Simulation summary

formula & symmetry & case & method & remark & volume [Å³ per atom] & lab value \\
\hline
CdZn₅S₅Se & P3m1, trigonal & - & r²SCAN & - & 21.0 & - \\
InGa₂AlP₄ & Cm, monoclinic & - & r²SCAN & - & 21.6 & - \\
IrPt₂Fe & Pmmm, orthorhombic & - & HSE06 & not the ground state; doubtful & 14.5 & - \\
KLiWO4 & I-4 & - & PET-OMat-S (machine-learned potential) & - & 18.5 & - \\
Ta₄CN₃ & P2/m, monoclinic & - & MACE-MPA-0 (machine-learned potential) & - & 10.8 & - \\
SrBiBS4 & C2/m & - & rev-vdW-DF2 & - & 23.2 & - \\
Bi₂Se₂IBr & Pm, monoclinic & +0.8% strain applied along the [001] axis & rVV10 & - & 34.4 & - \\
Li₂TaNbO₆ & Amm2, orthorhombic & -0.5% isotropic strain within the (001) plane & r²SCAN & - & 13.9 & - \\
InAl₃As₄ & Pmm2, orthorhombic & - & SevenNet-l3i5 (machine-learned potential) & - & 25.1 & - \\
Ca₂Mn₂Rh₂As₃P & C2, monoclinic & - & PET-OMat-S (machine-learned potential) & - & 17.2 & - \\
BaAu₂Ga₂ & I4/mmm, tetragonal & - & vdW-DF-cx & - & 22.9 & - \\
GaScIn₂N₄ & Cm, monoclinic & -1% isotropic strain within the (100) plane & HSE06 & - & 11.3 & - \\
Sr₃CuAg₂As₃ & R32, rhombohedral & - & PET-OMat-S (machine-learned potential) & - & 24.9 & - \\
Sc₂B₃N₅ & Imm2, orthorhombic & - & r²SCAN & - & 8.2 & - \\
cadmium aluminum selenide (CdAl₂Se₄) & I4̄2m, tetragonal & - & PET-OMAD-S (machine-learned potential) & - & 24.9 & CdAl2Se4 (I-4): volume 25.20 Å³/atom (diffraction) \\
Ru₂CoCu & R3̄m, rhombohedral & - & HSE06 & doubtful & 13.1 & - \\